formula & space group & theory & volume [A^3/atom] & experiment \\
\hline
LaZrTa5W3 & #129 & r2SCAN & 19.5 & - \\
CdI2-type FeBr2 & - & r2SCAN+rVV10 & 24.9 & volume 25.63 Å³/atom (293 K, diffraction) \\
CaAu & #63 & PBE & 25.8 & - \\
Nd2O2(CN2) & P-3m1 & r2SCAN & 15.7 & - \\
Sc2SeS2 & C2/m & r2SCAN+D4 & 22.0 & - \\
RhIrGa2 & Fm-3m & r2SCAN & 13.7 & - \\
ZrCd3 & #221 & r2SCAN & 21.1 & ZrCd3 (P4/mmm): volume 20.99 Å³/atom (diffraction) \\
RbNdTi2O6 & #123 & r2SCAN & 15.4 & - \\